DFT results

DFT-r2SCAN gives CuFeF5 (P-1) a net spin moment of 0.00 Bohr magnetons per atom.
r2SCAN+rVV10 gives K<sub>3</sub>P<sub>7</sub>S<sub>19</sub> (P2<sub>1</sub>, #4) an E<sub>f</sub> of -0.49 eV per atom.
r2SCAN+rVV10 predicts that TaBe<sub>4</sub>C<sub>3</sub> (R-3m, #166) has a D<sub>calc</sub> of 6.69 g/cm³, an energy above the convex hull of competing phases of 45 meV atom⁻¹, an E<sub>coh</sub> of 6.24 eV per atom and a DOS(E<sub>F</sub>) of 0.13 per eV per atom.
DFT-HSE06 predicts that BaCa2Br6 (Pbcn) has a calculated VBM–CBM gap of 5.76 eV.
DFT-PBE predicts that CrB<sub>2</sub> (chromium diboride) (P-6m2, #187) has a mean atomic volume of 8.0 Å3/atom. In the lab, CrB2 (P6/mmm) shows a volume of 7.82 Å³/atom (diffraction).
r2SCAN+rVV10 predicts that Cs<sub>4</sub>SnCl<sub>6</sub> (P4/nmm, #129) has a D<sub>calc</sub> of 3.76 g/cm³, an energy above the convex hull of competing phases of 67 meV atom⁻¹ and an E<sub>coh</sub> of 3.31 eV per atom.
r2SCAN+U predicts that TlFeO2 (R3) has a D<sub>calc</sub> of 6.65 g/cm³ and an energy above the convex hull of competing phases of 44 meV atom⁻¹.
DFT-r2SCAN gives Ti<sub>8</sub>Co<sub>16</sub>Ga<sub>7</sub>C<sub>2</sub> (I4/mmm, #139) (remark: the magnetic order is undecided) a net spin moment of 0.33 Bohr magnetons per atom.
r2SCAN+rVV10 predicts that Cs<sub>2</sub>PdBr<sub>4</sub> (cesium tetrabromopalladate(II)) (Cmce, #64) has a mean atomic volume of 35.7 Å3/atom.
DFT-PBE gives Rb2NaMnF6 (I4/mmm) a maximum local magnetic moment of 3.19 μB, a μ<sub>0M</sub> of 0.29 T and an energy gain of the FM state over the most stable alternative spin configuration of 0.0 meV per magnetic atom.
DFT-r2SCAN predicts that Ce<sub>4</sub>Ni<sub>3</sub>Pt (Pmm2, #25) has a mean atomic volume of 21.7 Å3/atom.
r2SCAN+rVV10 gives NaLi<sub>2</sub>GaP<sub>2</sub> (P-4m2, #115) an E<sub>f</sub> of -0.68 eV per atom.
r2SCAN+rVV10 gives KCoCl3 (P4/mmm) a maximum local magnetic moment of 2.53 μB, a μ<sub>0M</sub> of 0.00 T and an energy gain of the FM state over the most stable alternative spin configuration of -68 meV per magnetic atom.
DFT-r2SCAN gives Y<sub>2</sub>SeS<sub>2</sub> (Immm, #71) a mean atomic volume of 27.7 Å3/atom.
r2SCAN linear response, Monte Carlo predicts that CaCoN (P4<sub>2</sub>/mmc, #131) (transition: Néel) has an AFM transition temperature T_N from linear-response J<sub>ij</sub> of 628 K.
r2SCAN+U+rVV10 predicts that CsCrCl<sub>3</sub> (cesium chromium trichloride) (Cmcm, #63) has an E<sub>f</sub> of -1.79 eV per atom.
DFT-r2SCAN predicts that VRe<sub>3</sub>C (P6<sub>3</sub>/mmc, #194) has a mean atomic volume of 12.5 Å3/atom.
DFT (LDA) predicts that Cs<sub>2</sub>KScCl<sub>6</sub> (Fm-3m, #225) has a net spin moment of 0.00 Bohr magnetons per atom.
DFT-r2SCAN gives Ti<sub>4</sub>Fe<sub>3</sub>CoH (I4mm, #107) a D<sub>calc</sub> of 6.37 g/cm³, an energy above the convex hull of competing phases of 58 meV atom⁻¹, an E<sub>coh</sub> of 4.69 eV per atom and a DOS(E<sub>F</sub>) of 0.44 per eV per atom.
DFT-r2SCAN gives Ta<sub>3</sub>NbGa<sub>2</sub>C<sub>2</sub> (P3m1, #156) an E<sub>f</sub> of -0.59 eV per atom.
r2SCAN+U gives CuMoF<sub>6</sub> (P-1, #2) a mean atomic volume of 12.9 Å3/atom.
DFT-PBE gives Sc3Ni2Al3 (Cmcm) a D<sub>calc</sub> of 3.94 g/cm³, an energy above the convex hull of competing phases of 53 meV atom⁻¹, an E<sub>coh</sub> of 4.56 eV per atom and a DOS(E<sub>F</sub>) of 0.94 per eV per atom.
DFT-HSE06 gives Rb2Pb(TeO3)2 (R-3m) a calculated VBM–CBM gap of 3.78 eV.
DFT-HSE06 predicts that MgRuSe<sub>2</sub> (P-3m1, #164) has a calculated VBM–CBM gap of 1.43 eV.